BEEF-vdW predicts that Na5PS [No. 123] has a lowest zone-center optical phonon frequency (negative if imaginary) of 49.78 1/cm.
HISS gives AcCuF6 (actinium copper fluoride) [No. 12] (remark: doubtful) a hole effective mass (harmonic mean over directions) of 2.337 m_0.
HSE06 hybrid DFT gives BaMgPtGe2 (barium magnesium platinum germanide) [No. 119] a DOS within ~0.2 eV of EF of 0.307 states/eV per atom, a G_VRH of 43.12 GPa, a Hill-averaged Young's modulus of 107.1 GPa, a C11 of 124.2 GPa, a C12 of 36.49 GPa and a C13 of 47.75 GPa.
In experiments on Nb0.75Mo0.25 (alloy, Im-3m), the bulk modulus is 188.8 GPa (298 K, ultrasonic pulse superposition). PET-OMAD-S (machine-learned potential) predicts that Nb3Mo intermetallic [No. 123] has a K0 of 171 GPa.